Computed values

ordered Ta0.5Nb0.5Mo [Fm-3m] | PBE | energy of formation -0.2 eV/atom
ZnO, (0001) biaxial strain, ε = -1.5% | rigid-ion Morse (force field) | volume 11 Å³/atom; vs measured: unstrained ZnO (P63mc): volume 11.80 Å³/atom (diffraction)